DFT results

When a Ga-for-Pt substitution in NiAs-type PtSn (1 in 16) is calculated with PBEsol, the energy of substitution is 1.46 eV.
When a neutral O vacancy (site 2 of 4) in LaYTa2O8 [P2] (24-atom cell, from the pure elements) is calculated with PBEsol, the ΔEf is 6.65 eV.
When chalcopyrite CdSnAs2 is calculated with PBEsol, the E_form is -0.09 eV per atom. When CdSnAs2 (I-42d) is measured, the formation enthalpy is -60.7 kJ/mol.
We ran PBE+D3 on InGaPAs [Pm, #6] and found that its calculated E_gap (HOMO-LUMO) is 0.155 eV.
When the (001) surface of BaHgPb [C2/m] (12.2 Å film) is calculated with PBEsol, the average nearest-neighbor distance is 3.175 angstrom, the slab thickness d between the centres of the outermost atoms is 9.721 angstrom and the minimum interatomic distance is 2.949 angstrom.
We ran PBE on a (1 1 0)-oriented surface of B2 YRh (9.6 Å film) and found that its density of states within about 0.2 eV of the Fermi energy is 0.648 states/eV per atom.
We ran PBE on a (1 0 0)-oriented surface of Pb2CdAs2 [Cmc2_1, #36] (6.7 Å film) and found that its specific surface energy is 0.40 J m-2.
We ran r2SCAN on a neutral Se vacancy in Sc2O2Se [I4/mmm] (45-atom cell, from the pure elements) and found that its ΔEf is 3.71 eV.
We ran HSEsol on HfPtSi [Pnma, #62] and found that its calculated E_gap (HOMO-LUMO) is 0.000 eV.
We ran r2SCAN on a F-for-O substitution (site 4 of 4) in HfZrO4 [Pc, #7] (12.5% F) (remark: doubtful) and found that its cell spin magnetic moment is 0.999 μ_B and its largest single-site spin moment (m_max) is 0.137 μ_B.
When a two-dimensional (2D) nanosheet of WSSe [Cm, #8] (1 layer) is calculated with optB88-vdW (remark: doubtful: it includes the strain energy of another functional's geometry), the E_form is -0.66 eV per atom.
We ran PBEsol on a (100)-oriented slab of LaCuAl3 (about 8 Å thick, with Ni for the outermost Cu) and found that its average nearest-neighbor distance is 2.559 angstrom, its thickness between the outermost atoms is 6.654 angstrom and its dNN between a substituted site and the rest of the film is 2.358 angstrom.
We ran r2SCAN on Sc2O3 [C2/m, #12] and found that its cell volume per atom is 12.0 Å3/atom. In the lab, Sc2O3 (Ia-3) shows a volume of 11.89 Å³/atom (296 K, diffraction).
When a two-dimensional (2D) nanosheet of BiSbTe3 [P2/m, #10] (1 layer) is calculated with PBE+D3, the electron affinity (EA) is 4.28 eV.
We ran HSE06 on GeSi3 [P2_1/m, #11] and found that its calculated Eg is 0.91 eV.
We ran PBE+D3(BJ) on a sheet of Ga2TeSe [P3m1] (4 layers) and found that its average nearest-neighbor distance is 2.517 angstrom, its thickness between the outermost atoms is 29.00 angstrom and its avg. interlayer spacing is 7.992 angstrom.